Simulation summary

In experiments on FeGe2 (I4/mcm), the ordered moment is 1.2 μB (for Fe). With DFT-LDA, we obtain for iron digermanide (I4/mcm, tetragonal) an electronic DOS in a window of about ±0.4 eV centered on the Fermi energy of 0.545 states/eV per atom, a DOS spin polarization near E_F of -21.60 % and a max. atomic spin moment m_s of 1.544 μ_B.
With HSE06 hybrid DFT, we obtain for Cu4PtTi (F-43m, cubic) an electronic DOS in a window of about ±0.4 eV centered on the Fermi energy of 0.314 states/eV per atom.
With optB88-vdW, we obtain for Al replacing Ni in Ni2KSb2P2 (Immm, orthorhombic) (12.5% Al) an electronic DOS in a window of about ±0.4 eV centered on the Fermi energy of 0.436 states/eV per atom.
Calculations on Li replacing Sc in discandium carbide (P-3m1, trigonal) (1 in 18) with DFT (PBEsol) yield an electronic DOS in a window of about ±0.4 eV centered on the Fermi energy of 0.751 states/eV per atom.